Compound, Symmetry, Case, Method, Result, lab value
NiAl2, -, "(100) film, about 8 Å thick ({100} on the underlying tetragonal axes), with Ga for the outermost Al", hybrid DFT (HSE06), calculated energy band gap 0.00 eV, -
Ni3V, Pmmn, -, MEAM (force field), volume 12.0 Å³ per atom, Ni3V (I4/mmm): volume = 11.31 Å³/atom (diffraction)